crystal  space group  case  method  remark  result  experiment
In2SeS  R3m  sheet, 3 layers  PBE+D3(BJ)  doubtful  IP 5.80 eV  -
hcp Al  -  substitutional In atom, 2.08% In substitution  PBE  doubtful  electronic DOS in a window of about ±0.4 eV centered on the Fermi energy 0.379 states/eV per atom  -
pilsenite (Bi4Te3)  -  (11-20) surface, thickness t = 4.4 Å  PBE+D3(BJ)  -  work function φ 4.07 eV  -
monoclinic BiSb7Te3Se3  Cm, monoclinic  -  LDA  -  V/N 29.2 A^3/atom  -
AuCuSnBi  Pmm2  -  LDA  -  electronic DOS in a window of about ±0.4 eV centered on the Fermi energy 0.408 states/eV per atom  -
(100) tetragonal LaZnSbO surface  P4/nmm, tetragonal  thickness t = 6.3 Å  r²SCAN  -  EA 2.59 eV  -
monoclinic HSnPO3  Cc, monoclinic  two-dimensional (2D) nanosheet, layer count 1  r²SCAN+rVV10  -  cleavage energy 0.35 J/m2  -
hexagonal CdZn2Se3 (cadmium zinc selenide)  P63mc, hexagonal  neutral Zn monovacancy (site 2 of 2), simulation box of 48 atoms  PBEsol  -  calculated largest spacing between adjacent energy levels near the Fermi level 0.827 eV; calculated energy gap between occupied and unoccupied states 0.000 eV  -
monoclinic WMoSi4 (tungsten molybdenum silicide)  C2/m, monoclinic  (100) surface, thickness t = 15.7 Å  PBEsol  doubtful: it includes the strain energy of another functional's geometry  E_surf 2.68 J/m2  -
monoclinic SnGe3S2Se2  Pm, monoclinic  -  optB88-vdW  -  me* 0.34 mₑ  -
trigonal TiTa2 intermetallic  P-3m1, trigonal  (0001) surface, thickness t = 14.1 Å  PBEsol  -  electronic DOS in a window of about ±0.2 eV centered on the Fermi energy 1.666 states/eV per atom  -
trigonal Si6C5Ge  P31m, trigonal  neutral C monovacancy (site 2 of 2), simulation box of 36 atoms  r²SCAN  -  average outward displacement of the defect's nearest neighbors -0.100 Å; maximum host-atom displacement 0.194 Å  -
trigonal HfNbC2 (hafnium niobium carbide)  P3m1, trigonal  N substituting for C, 1 of 18 replaced  PBE  -  substitution energy E_sub -1.56 eV  -
cubic perovskite BaZrO3  -  -  HSE06  -  calculated largest spacing between adjacent energy levels near the Fermi level 4.484 eV; calculated energy gap between occupied and unoccupied states 4.484 eV  band gap = 4.93 eV (powder, diffuse reflectance)
(100) β-Sn surface  I41/amd, tetragonal  thickness t = 14.8 Å  PBE  -  E_surf 0.42 J/m2  Sn (I41/amd): mean surface energy = 0.685 J/m² (solid-vapour, at the melting point)
rhombohedral In2Ga3P5 (indium gallium phosphide)  R3m, rhombohedral  (11-20) surface, thickness t = 7.9 Å  PBEsol  -  calculated direct gap Eg,dir 1.599 eV  Ga0.6In0.4P (alloy, F-43m): optical gap = 1.85 eV (continuous film 3-3.5 nm thick on GaP(111), made by In ion implantation and annealing, optical absorption edge extrapolation)
trigonal CdHgTe2 (cadmium mercury telluride)  P3m1, trigonal  (11-20) surface, thickness t = 4.6 Å  HSE06  -  calculated direct gap Eg,dir 2.600 eV  -
(100) tetragonal In4GaPAs4 surface  I-4m2, tetragonal  thickness t = 4.2 Å  PBEsol  -  IP 5.11 eV  -
cubic VCoSi (vanadium cobalt silicide)  F-43m, cubic  (110) surface, thickness t = 11.4 Å  PBEsol  -  work function φ 4.52 eV  -
Zr2S3Te  -  two-dimensional (2D) nanosheet  PBEsol  -  calculated energy band gap 0.00 eV  -
rhombohedral LiGaS2 (lithium gallium sulfide)  R3m, rhombohedral  Br substituting for S (next to 3 Ga and 1 Li), 12.5% Br substitution  PBE  -  unit-cell parameter a 3.995 Å; lattice parameter c 19.25 Å; average nearest-neighbor distance at the 4-coordinate dopant site 2.751 Å; volumetric strain based on volume per atom 7.972 %  -
(11-20) trigonal Nb2CN surface  P3m1, trigonal  thickness t = 8.1 Å  PBE  -  electronic DOS in a window of about ±0.2 eV centered on the Fermi energy 0.523 states/eV per atom  -
cubic Li2AgCd intermetallic  F-43m, cubic  -  SevenNet-0 (machine-learned potential)  -  bulk elastic modulus 38 GPa  -
rhombohedral GaAl4P5 (gallium aluminum phosphide)  R3m, rhombohedral  (11-20) surface, thickness t = 3.9 Å  SCAN  doubtful: it includes the strain energy of another functional's geometry  E_surf 0.82 J/m2  -
(11-20) trigonal SnGeSi4 surface  P3m1, trigonal  6.1 Å thick hydrogen-passivated film  HSE06@PBE  -  EA 3.08 eV  -
monoclinic Hf2TiS6 (hafnium titanium sulfide)  C2/m, monoclinic  two-dimensional (2D) nanosheet, 2 monolayers  HSE06  -  IP 6.69 eV  -
rhombohedral CdFeCoSb2P6O24  R3, rhombohedral  -  PET-OMat-S (machine-learned potential)  -  bulk elastic modulus 69 GPa  -
trigonal Mg2CdZn3O6 (magnesium cadmium zinc oxide)  P3m1, trigonal  Ga substituting for Zn (site 1 of 3), 16.7% Ga substitution  PBEsol  -  calculated energy gap between occupied and unoccupied states 0.000 eV  -
orthorhombic MnVP2 (manganese vanadium phosphide)  Pmn21, orthorhombic  -  PBE  -  electronic DOS in a window of about ±0.2 eV centered on the Fermi energy 0.732 states/eV per atom  -
HfTiSi2  P21/m  (110) surface, 15.1 Å film  PET-MAD-S 1.6 (machine-learned potential)  -  E_surf 2.27 J/m2  -
rhombohedral RuAl intermetallic  R-3m, rhombohedral  Sn substituting for Al, (111)-oriented, in-plane biaxial strain of -1.5%, 1 of 16 sites doped  PBEsol  -  unit-cell parameter a 4.145 Å; lattice parameter c 5.257 Å; average nearest-neighbor distance at the 8-coordinate dopant site 2.608 Å; volumetric strain based on volume per atom 0.934 %  -
trigonal Ge5Sn  P3m1, trigonal  -  PBEsol  -  ΔEf 0.04 eV/atom  -